SOGGA run on ZrTa3Ga2 [Fmm2] finished: V/N = 17.1 A^3/atom
MS1 run on AlGa3P2Sb2 [Cmm2] finished: V/N = 24.7 A^3/atom
PET-OMAD-S (machine-learned potential) run on BaTe3 [Cmcm] (remark: doubtful: it relaxed to a cell whose proportions differ from the given one's by over 8%) finished: V/N = 37.1 A^3/atom
TM run on magnesium telluride [R3m] finished: V/N = 33.2 A^3/atom [experiment: MgTe (P63mc): volume = 33.00 Å³/atom (diffraction)]